Computed values

ilmenite MgTiO3 by MACE-MPA-0 (machine-learned potential) → average volume per atom 11 Å³ per atom [experiment: volume = 10.25 Å³/atom (diffraction)]